Simulation summary

crystal, space group, system, method, remark, result, measured
GaPdFeMn, #216, -, BLYP, -, density of electronic states g(E) within roughly 0.2 eV on either side of the Fermi level 0.715 states/eV per atom; mean magnitude of the group velocity on the Fermi surface 1.793 10⁵ m/s; DOS spin polarization near EF 43.53 %; largest local magnetic moment (spin contribution) 3.167 μ_B, -
SnNa2O3, #15, -, r2SCAN, -, volume per atom 15 A^3/atom, -
InScYN3, #44, -1% biaxial strain in the (001) plane, r2SCAN, -, volume per atom 13 A^3/atom, -
GeTiO4, #9, -, WC, doubtful: it includes the strain energy of another functional's geometry, E_f -2.3 eV/atom, -
Al3Co4Ge, #123, -, BEEF-vdW, -, volume per atom 12 A^3/atom, -
zinc-blende GaSb, #216, -, MACE-MPA-0 (machine-learned potential), without LO-TO splitting, highest-frequency Γ mode without LO–TO splitting 199 cm-1, "highest zone-centre phonon 226 cm⁻¹ (by Raman scattering, on a bulk sample)"
RhTi2Mg, #99, at 6 GPa, PBEsol, -, volume per atom 15 A^3/atom, -
HfS2, #186, -, rVV10, without LO-TO splitting, highest-frequency Γ mode without LO–TO splitting 321 cm-1, "HfS2 (P-3m1): highest zone-centre phonon 336 cm⁻¹ (single crystal, Raman scattering)"
Mo4TeSSe6, Cm, -, HSE06+D3(BJ), -, "hole effective mass mh* harmonically averaged over directions 0.796 m₀; energy of mixing ΔE_mix (reference states: Mo2SSe3 and Mo2TeSe3, both in space group C2/m) 1.041 meV per atom", -
SnBi12O20, #197, -1.2% uniaxial strain along [111], PBEsol, -, volume per atom 16 A^3/atom, -
TaYN2O, #46, -, r2SCAN, -, minimum optical phonon frequency ω_min at the Γ point (imaginary modes negative) 81.62 cm-1; mean electronic dielectric constant ε∞ 8.515; polarization-averaged long-wavelength refractive index 2.918, -
InSc2YN4, #139, -1% uniaxial strain along [110], r2SCAN, -, theoretical Eg (direct) 1.041 eV, -
Nb2KRbO6, #107, -, MACE-MPA-0 (machine-learned potential), -, E_f -2.6 eV/atom, -
ZnPdMgSr, #160, -, MACE-MPA-0 (machine-learned potential), -, bulk modulus 32 GPa, -
TaNa2RbSe4, #121, at 2 GPa, LC-ωPBE+SOC, -, theoretical Eg (direct) 7.538 eV, -
IrLaYSr2, #123, -, HSE06, -, density of electronic states g(E) within roughly 0.2 eV on either side of the Fermi level 0.821 states/eV per atom; GH 17.25 GPa; Young's modulus E in the Hill approximation 44.63 GPa; stiffness matrix element C11 60.53 GPa; stiffness matrix element C12 14.59 GPa; stiffness matrix element C13 22.27 GPa, -